GW (G₀W₀@r2SCAN) gives SrZnAl2O5 (space group C2, #5) a calculated direct band gap of 5.303 eV. MACE-MPA-0 (machine-learned potential) predicts that AgSeO3 (space group P2_1/m, #11) (+3% biaxial strain in the (001) plane) (remark: without LO-TO splitting) has a maximum zone-center phonon frequency (no LO-TO splitting) of 808 cm-1. PBEsol on HSE06 bands with spin–orbit coupling predicts that GaAl2N3 (space group I4/mmm, #139) has a basal-plane μ_p at 300 K of 126.5 cm2/V·s, a hole drift mobility μ_p (∥ c, T = 300 K) of 173.4 cm2/V·s, a mean mobility of holes parallel to the strained plane at 300 K of 126.5 cm2/V·s and a hole mobility μ_⊥ at 300 K (perpendicular to the strain plane) of 173.4 cm2/V·s. r²SCAN gives VW2 (space group I4/mmm) an average DOS within approximately ±0.2 eV of the Fermi level of 0.444 states/eV per atom, an average v_F of 6.897 10⁵ m/s, a ħω_p (directional average) of 6.936 eV, a free-carrier plasma energy in the ab plane of 7.023 eV, a c-axis unscreened plasma energy of 6.759 eV and an orientation-averaged ρλ product of 8.273 10⁻¹⁶ Ω m². r2SCAN0 gives Ga2SeS (space group R3m) (+2% biaxial strain in the (0001) plane) a calculated band gap of 2.6 eV. PET-OMAD-S (machine-learned potential) predicts that Sc2SiGe (space group Amm2) (+2.25% shear strain between [010] and [001]) has a minimum optical phonon frequency ω_min at the Γ point (imaginary modes negative) of 146.0 cm-1. Stillinger-Weber (force field) gives Cd4STe3 (space group I-42m, #121) a B_0 of 47 GPa. HSE predicts that MgAuZn2 (space group I4/mmm, #139) has an average volume per atom of 16 Å³ per atom. GGA-PBEsol predicts that Rb2NaZnF6 (space group Fm-3m) has a Voigt–Reuss–Hill shear modulus of 21.26 GPa, an aggregate Young's modulus Y (VRH) of 54.77 GPa, an elastic tensor component C11 of 75.21 GPa, an elastic tensor component C12 of 26.94 GPa, an elastic tensor component C44 of 19.54 GPa and a Poisson's ratio (Voigt–Reuss–Hill average) of 0.288. r²SCAN gives CaPtCuSi2 (space group I-4m2, #119) (remark: without LO-TO splitting) a maximum zone-center phonon frequency (no LO-TO splitting) of 401 cm-1. evGW0@r2SCAN gives double perovskite Ba2ScTaO6 a calculated band gap of 5.2 eV. Experimentally, it has a band gap of 4.66 eV (powder, diffuse reflectance). PET-OMAD-S (machine-learned potential) gives Nb2TaMo3 (space group Cmm2, #35) a B_0 of 201 GPa. r²SCAN predicts that Tl2HSeBr (space group P2_1/m, #11) (+1.2% biaxial strain in the (001) plane) (remark: without LO-TO splitting) has a maximum zone-center phonon frequency (no LO-TO splitting) of 2346 cm-1. HSE gives LaRhPt (space group Imma, #74) a calculated band gap of 0.0 eV. r2SCAN+rVV10 predicts that WCo (space group Pmma, #51) (+0.75% biaxial strain in the (001) plane) has an average volume per atom of 13 Å³ per atom. HSE predicts that RbYIn2F6 (space group R3, #146) (at 6 GPa) has a calculated direct band gap of 4.029 eV. r²SCAN predicts that CdAs2 (space group I4_122, #98) (-1.6% uniaxial strain along [001]) has an E_strain of 1.371 meV/atom and an applied uniaxial stress (σ > 0 for tension) of -1.078 GPa. GGA-PBEsol gives Mg2CdZnSeS3 (space group Cm) a transverse wave speed c_T in a polycrystalline solid of 2.305 km/s and a Debye temperature (elastic) of 271.3 K. vdW-DF2 gives HfCu3S4 (space group P-43m, #215) an E_form of -0.8 eV/atom. HSE predicts that AgZn2InSe4 (space group I-42m) (-3% biaxial strain in the (001) plane) (remark: without LO-TO splitting) has a maximum zone-center phonon frequency (no LO-TO splitting) of 227 cm-1. r²SCAN gives La6Cu2SiGeSe14 (space group P3, #143) (remark: without LO-TO splitting) a maximum zone-center phonon frequency (no LO-TO splitting) of 435 cm-1. HISS+SOC gives TaWMo2C4 (space group P2/m, #10) a calculated band gap of 0.0 eV. r²SCAN gives TiGeO4 (space group Cmmm, #65) (at 5 GPa) an average volume per atom of 10 Å³ per atom. HSE gives AlZn3 (space group Pm-3m, #221) (on the lattice of AlPd3) a calculated band gap of 0.0 eV. rMS-RPBEl predicts that NiCuIn4 (space group P4/mmm) (on the lattice of NiAgIn4) has a calculated band gap of 0.0 eV. r²SCAN predicts that Be2LiGaSe4 (space group I-42m) (remark: without LO-TO splitting) has a maximum zone-center phonon frequency (no LO-TO splitting) of 514 cm-1. r²SCAN gives Ta2WO8 (space group Cm, #8) (+1.5% biaxial strain in the (001) plane) a calculated direct band gap of 2.352 eV. r²SCAN predicts that LaCuO3 (space group R-3c) has an E_form of -2.3 eV/atom. GGA-PBEsol predicts that Cd2SnGeP4 (space group I-4) (+1.2% biaxial strain in the (100) plane) has a minimum optical phonon frequency ω_min at the Γ point (imaginary modes negative) of 58.91 cm-1. HSE gives Ba4N2FCl (space group R-3m, #166) a minimum optical phonon frequency ω_min at the Γ point (imaginary modes negative) of 25.32 cm-1. rev-vdW-DF2 gives RbKNa2SeS (space group Imm2) an average volume per atom of 28 Å³ per atom. r²SCAN gives PbCd3Se3Te (space group Pmm2) a maximum first-shell Se–neighbour separation r_max of 2.988 Å.